DFT results

r²SCAN+U gives FeAuO₂ (R3̄m) a volume of 12.5 Å³/atom.
HSE gives MoBO₃ (C2/c) a volume of 8.7 Å³/atom.
r²SCAN+U predicts that Ta₃V₅O₂₀ (P4) has a shear modulus of 50 GPa and a Young's modulus of 112 GPa.
r²SCAN predicts that LiCuSi (P6₃/mmc) has a formation energy of -0.15 eV per atom.
Meep, on r²SCAN gives MnCuSi₂P₄ (I4̄) a wire grid polarizer contrast ratio at 365 nm of 27.3 dB and a wire-grid transmission for the passed polarisation at 365 nm of 66 %.
the RPA on the rivals' mixture (on r²SCAN's orbitals) predicts that ScAl2N3 (Cmc21) has an energy relative to the competing phase assemblage in the random-phase approximation of 141 meV atom⁻¹.
strained cells' levels (r²SCAN, without spin-orbit coupling) predicts that TlPb₄LaSe₆ (I4₁/amd) (temperature: 600, bands: hse06, carriers: holes, doping: 19) has a deformation potential constant for holes of 2.8 eV.
r²SCAN predicts that CaDyTiNbO4N2 (Pc) (remark: 4f moments left out) has a magnetic moment of 0.00 Bohr magnetons per atom.
r²SCAN predicts that ZrMoGe (P-62m) has a mass per unit volume of 8.21 g/cc, an energy relative to competing phases of 99 meV atom⁻¹, a cohesion energy of 5.62 eV per atom and a DOS at the Fermi level of 0.71 per eV per atom.
r²SCAN predicts that TiAl₂B₆(0001) (P6/mmm) has a surface formation energy of 1.39 J/m2.
r²SCAN+rVV10 predicts that NaAgI₂ (P4/mmm) has a formation energy of -0.84 eV per atom.
r²SCAN gives Sr₂CdTeO₆ (P2₁/c) a mass per unit volume of 6.18 g/cc, an energy relative to competing phases of -30 meV atom⁻¹ and a cohesion energy of 4.57 eV per atom.
HSE predicts that Ag₂Ti₂VO₆(PO₄) (Pna2₁) has a calculated band gap of 3.48 eV.
HSE gives Cs₆ZnTl₆Ge₆ (R3̄m) a calculated Eg^dir of 0.93 eV and a calculated Eg (with SOC) of 0.78 eV.
r²SCAN predicts that Ca₂OBr₂ (P2₁/m) (remark: or more) has a largest principal effective mass of holes of 50 m0.
Meep, on r²SCAN with the gap of HSE06 predicts that Ni₂CrMoO₈ (Amm2) has a wire grid polarizer contrast ratio at 193 nm of 47.7 dB and a wire-grid transmission for the passed polarisation at 193 nm of 27 %.
GGA-PBEsol predicts that tau-Ti₂Co₂₁B₆ has an average phonon-limited current spin polarization of 69 %, a maximum current spin polarization in any direction (electron–phonon scattering only) of 69 %, a magnitude of the mean spin polarization P of the phonon-limited conductivity of 69 % and a phonon-limited resistivity along the most conductive direction at 300 K of 31.75 μΩ-cm.
DFT-LDA predicts that Mg₅In₂Ga(321) (I4/mcm) has a surface formation energy of 0.73 J/m2.
r²SCAN predicts that Li₂Ca₃O₄(101̄7) (R3̄m) has a valence band maximum below the vacuum level of 4.27 eV.
r²SCAN predicts that ScHf₃C₄ (Cmmm) has a formation energy of -0.92 eV per atom.
HSE gives CuPd₃O₄ (Pmna) (temperature: 300) (remark: without scattering by spins) a lattice thermal conductivity along the most conductive direction at 300 K from the Boltzmann transport equation with HSE06 of 76.80 W m-1 K-1, an average isotopically pure lattice thermal conductivity at 300 K (BTE, HSE06) of 80.09 W m-1 K-1, a BTE-calculated a-axis lattice thermal conductivity κL at T = 300 K at the HSE06 level of 76.80 W m-1 K-1, a bb component of the lattice thermal conductivity tensor at 300 K (BTE with HSE06 force constants) of 67.18 W m-1 K-1 and a component of the lattice thermal conductivity tensor along c at 300 K (DFT-HSE06, BTE) of 75.40 W m-1 K-1.
r²SCAN gives Zr₃Nb₂Ge₃(0001) (P6₃/mcm) a surface formation energy of 1.98 J/m2.
HSE gives CuGaOS (P21/c) a calculated band gap of 1.48 eV.
r²SCAN+U gives chromium sesquioxide (Pbca) a shear modulus of 124 GPa and a Young's modulus of 317 GPa. In the lab, Cr2O3 (R-3c) shows a shear modulus of 129 GPa and a Young's modulus of 314 GPa (experimental value quoted through Pina et al.).
r²SCAN gives In₂Ga₄O₉ (P3̄c1) a mass per unit volume of 6.77 g/cc, an energy relative to competing phases of 49 meV atom⁻¹ and a cohesion energy of 4.71 eV per atom.
Boltzmann equation in PET-OMat, on a structure that the potential relaxed and DFT didn't predicts that BaMn2As2 (I4/mmm) (temperature: 300) has an off-diagonal fraction κOD/κL at 300 K (phonon Boltzmann transport, MLFF) of 1.17 %, a four-phonon scattering fraction for heat-carrying phonons at 300 K (BTE, MLIP) of 13.7 %, a phonon mean free path at 50% cumulative lattice thermal conductivity at 300 K (BTE, machine-learning potential) of 29.0 nm, a MLIP lattice thermal conductivity in the a direction at 300 K from the phonon BTE of 6.91 W m-1 K-1, a κL along b at 300 K (BTE, MLIP) of 6.91 W m-1 K-1 and a lattice thermal conductivity along the c axis at 300 K (BTE, MLIP) of 5.48 W m-1 K-1.
r²SCAN gives metallic silver (Cmcm) a shear modulus of 23 GPa and a Young's modulus of 65 GPa. Experimentally, Ag (Fm-3m) has a shear modulus of 29 GPa (polycrystal, cast block, average over directions, torsion). Experimentally, Ag (fcc, Fm-3m) has a Young's modulus of 83 GPa.
r²SCAN predicts that Cs2Sr2SbAsO6 (P21) (temperature: 300) has a lattice contribution to the c-axis thermal conductivity at 300 K from Boltzmann transport theory at the r2SCAN level of 0.54 W m-1 K-1.
r²SCAN gives Ba₃Zn₂Ga₄ (Cmmm) a mass per unit volume of 5.27 g/cc, a cohesion energy of 2.70 eV per atom and a DOS at the Fermi level of 0.63 per eV per atom.
r²SCAN predicts that Ca3Hf2N4 (P-3m1) has a formation energy of -1.57 eV per atom.
r²SCAN gives BaSeO3 (Cc) a B0 of 35 GPa.
r²SCAN+rVV10 predicts that discandium trisulfide (R3̄c) has a B0 of 90 GPa.